| Crystal | Space group | System | Functional | Remark | Result | expt. |
|---|---|---|---|---|---|---|
| epsilon-Ti2N | P42/mnm | - | r2SCAN meta-GGA | - | min. plasma freq. over all directions 3.14 eV; ωp (maximum over directions) 5.19 eV; ωp,a 3.14 eV; plasma energy along the b direction 3.14 eV; plasma frequency for light polarized along c 5.19 eV; rms group velocity of electrons at the Fermi energy 4.02 10⁵ m/s | - |
| CrB-type LaGa | - | - | r2SCAN meta-GGA | - | ρ_calc 6.18 g cm⁻³; energy above the convex hull of competing phases -14 meV per atom; cohesive energy 4.08 eV per atom; DOS(EF) 0.65 per eV per atom | - |
| KSr15Ir8Ta8O48 | P1, No. 1 | - | r2SCAN meta-GGA | - | ρ_calc 8.41 g cm⁻³; energy above the convex hull of competing phases 11 meV per atom; cohesive energy 6.20 eV per atom; DOS(EF) 0.24 per eV per atom | - |
| InGaF4 | Cc | - | DD-r2SCANH with spin-orbit coupling | - | offset of the lowest direct gap above the band gap computed with DD-r²SCANH 0.00 eV | - |
| Ag3V(SO4)3 | P-1, No. 2 | - | r2SCAN meta-GGA | the magnetic order is undecided | highest magnetic moment on any atom 1.56 Bohr magnetons; μ0M 0.10 T; lowest energy among non-FM spin configurations, referenced to FM 0.0 meV per magnetic atom | - |
| Ba3Sr4Ge13 | P2_1/m, No. 11 | - | r2SCAN meta-GGA | - | shear modulus G 30 GPa; Young modulus 74 GPa | - |
| GaAl3O6 | Cm, No. 8 | - | HSEsol | - | computed Eg 5.80 eV | GaAl3O6 (alloy, R-3c): band gap = 7.88 eV (film, XPS energy-loss onset) |
| ZGP | P-4m2, No. 115 | - | r2SCAN meta-GGA | - | E_f -0.26 eV per atom | ZnGeP2 (I-42d): formation enthalpy = -96.7 kJ/mol |
| AlSbO3 | R-3, No. 148 | - | rev-vdW-DF2 | - | ρ_calc 4.57 g cm⁻³; energy above the convex hull of competing phases 12 meV per atom | - |
| NaScTi2Se2S4 | C2/m, No. 12 | - | r2SCAN+rVV10 | - | shear modulus G 22 GPa; Young modulus 55 GPa | - |
| Sc3GeSi4 | P-6, No. 174 | - | DFT (PBEsol) | - | ρ_calc 4.00 g cm⁻³; energy above the convex hull of competing phases 22 meV per atom; DOS(EF) 0.42 per eV per atom | - |
| AgIn3P2Se2 | P-4m2, No. 115 | (001) surface | r2SCAN+rVV10 | - | electron affinity (semilocal DFT) 4.66 eV; ionization potential (semilocal DFT) 5.21 eV | - |
| Ti2Ni7 | C2/m, No. 12 | - | r2SCAN meta-GGA | - | V/N 11.4 Å³/atom | - |
| KYTe2 | R-3m, No. 166 | (10-14) surface | HSE06, as a correction to r2SCAN+rVV10 | - | ionization energy (HSE06) 4.91 eV; EA (HSE06, most stable surface) 2.93 eV | - |
| TlTiSbO6 | P312 | - | HSE06 hybrid DFT | - | computed Eg 3.05 eV | - |
| cupric nitrate | Pmc2_1, No. 26 | (010) surface | r2SCAN+U+rVV10 | - | surface energy γ 0.13 J m⁻² | - |
| ScPt5Ga2 | Pbam | - | r2SCAN meta-GGA | - | V/N 15.6 Å³/atom | - |
| In3GaS6 | I4_1/amd, No. 141 | (112) surface | r2SCAN meta-GGA | - | surface energy γ 0.40 J m⁻² | - |
| trüstedtite (trinickel tetraselenide) | - | - | r2SCAN meta-GGA | - | total magnetic moment per atom 0.06 μB/atom | - |
| Mg2ZnBeTe4 | I-4 | - | HSE06 hybrid DFT | - | Nv*K* for holes (HSE06) 1.8; HSE06 hole effective mass along the lightest direction 0.62 m_0; HSE06 hole effective mass along the heaviest direction 0.64 m_0; smallest HSE06-calculated vertical energy distance from the hole band to the next band near the VB edge 0.01 eV; assured valence-band Fermi surface complexity factor Nv*K* from HSE06 1.8; assured DOS mass md* for holes from HSE06 0.94 m_0 | - |
| Na2Sn(OH)6 | R-3 | - | r2SCAN+rVV10 | - | total magnetic moment per atom 0.00 μB/atom | - |
| BeTeO4 | I-4, No. 82 | - | r2SCAN meta-GGA | - | ρ_calc 3.75 g cm⁻³; cohesive energy 4.38 eV per atom | - |
| Ru3Ga | C2/m, No. 12 | - | DFT-LDA | - | V/N 13.2 Å³/atom | - |
| W5N6 | P6_3/mcm, No. 193 | (11-23) surface | r2SCAN+rVV10 | - | surface energy γ 3.12 J m⁻² | - |
| AuSc15O16(SeO3)8 | P1, No. 1 | - | r2SCAN meta-GGA | - | compression modulus 92 GPa | - |
| VW | Pm-3m, No. 221 | (310) surface | DFT (PBEsol) | - | surface energy γ 3.60 J m⁻² | - |
| TaPd5Te2 | I4/mmm, No. 139 | - | r2SCAN meta-GGA | - | total magnetic moment per atom 0.00 μB/atom | - |
| B6AsP5 | C222 | (151) surface | r2SCAN meta-GGA | may be polar | surface energy γ 2.35 J m⁻² | - |
| Ca2Sc3RuSn2 | P4/mmm, No. 123 | - | r2SCAN meta-GGA | the magnetic order is undecided | total magnetic moment per atom 0.00 μB/atom | - |
| Tm2O2Te | C2/c, No. 15 | - | r2SCAN meta-GGA | - | V/N 18.5 Å³/atom | - |
| SrSnTe2 | P4/mmm, No. 123 | - | r2SCAN meta-GGA | - | E_f -1.12 eV per atom | - |
| InAlO3 | P6_3/mmc, No. 194 | - | HSE06 hybrid DFT | - | V/N 10.8 Å³/atom | - |